| compound | space group | system | observed | theory | remark | work function [eV] |
|---|---|---|---|---|---|---|
| Ta₂NbC₃ | No. 164 | (101̄0) surface, film 11.0 angstroms in thickness | - | optB88-vdW | - | 4.08 |
| RuCuAl₂ | No. 123 | (110) surface, film 8.6 angstroms in thickness | - | DFT (PBEsol) | - | 4.83 |
| HfZrS2Te2 | - | sheet | - | optB88-vdW | doubtful | 4.83 |
| Cd₂AsBr | No. 160 | 2D sheet, layer count 1 | - | DFT-LDA | doubtful | 4.85 |
| Rh | Fm-3m | (111) surface, 8.8 Å film | work function 5.6 eV ((111) face) | r2SCAN meta-GGA | - | 5.16 |
| AuIn2 | Fm-3m | (111) surface, 3.9 Å film | - | DFT (PBE) | doubtful: the k-mesh, or the interpolation on it, may be too coarse | 3.75 |
| stannous oxide | - | fluorine on the oxygen site in a sheet, 12.5% F-doped | - | DFT (PBE) | - | 2.84 |
| YCl | - | S substituting for Cl in a sheet, 12.5% S | - | DFT-LDA | doubtful | 4.51 |
| α′-CoFe | - | (110) surface, film 9.9 angstroms in thickness | - | r2SCAN meta-GGA | - | 4.96 |
| TaGe2 | - | (0001) film, about 9 Å thick, with Al for the outermost Ge | - | r2SCAN meta-GGA | - | 4.20 |
| MoIr | P-6m2 | (11-20) surface, 6.9 Å film | - | PW91 | - | 4.08 |
| CaMnSi | No. 129 | (100) surface, film 5.9 angstroms in thickness | - | DFT (PBE) | - | 3.16 |
| elemental silver | No. 166 | (0001) surface, film 14.0 angstroms in thickness | Ag (Fm-3m): work function 4.3 eV (approximate) | PBE+D3 | - | 4.42 |
| Zr₃RuW₂Si₃ | No. 38 | (010) surface, film 18.3 angstroms in thickness | - | DFT (PBE) | - | 3.86 |
| CeLaTe₆ | No. 38 | 2D sheet, layer count 1 | - | PBE+D3(BJ) | - | 4.79 |
| PdAu | No. 166 | (101̄0) surface, film 5.7 angstroms in thickness | - | DFT (PBEsol) | - | 5.28 |